Computed values

Formula	Symmetry	Case	Functional	Remark	Result	lab value
Cu4HfTe4	I-42m, no. 121	-	HSE	-	calculated smallest direct gap 2.302 eV	-
CdMgSb4Si2	I-4, no. 82	-	r²SCAN	-	density 4.664 g/cm³; mean distance to the nearest neighbour 2.649 Å; lattice constant a 6.365 Å; lattice constant c 11.95 Å; mean distance from Sb to its 4 nearest neighbours 2.705 Å	-
Nb2TaTi	F-43m, no. 216	-	TPSS	-	calculated band gap 0.00 eV	-
Ni4PtZr	F-43m, no. 216	P = 2.5 GPa	PET-OMat-S (machine-learned potential)	-	volume 12.8 Å³/atom	-
O3Sc2	R-3, no. 148	-	r²SCAN	-	volume 12.3 Å³/atom	O3Sc2 (Ia-3): volume 11.92 Å³/atom (diffraction)
ordered Sn0.4Si0.1Ge0.5	Cm, no. 8	-	BEEF-vdW	-	density of states within about 0.2 eV of the Fermi level 0.054 states/eV per atom	-
ordered Cd0.5Zn0.5O	Pmc2_1, no. 26	-	PET-OMat-S (machine-learned potential)	-	mean lattice thermal conductivity at 300 K 10.62 W/(m K); mean lattice thermal conductivity at 300 K with a single isotope of each element 11.15 W/(m K)	-
BaLaO	P4/nmm, no. 129	-	GGA-PBEsol	doubtful: it relaxed to a cell whose proportions differ from the given one's by over 8%; without LO-TO splitting	top optical phonon 354 cm-1	-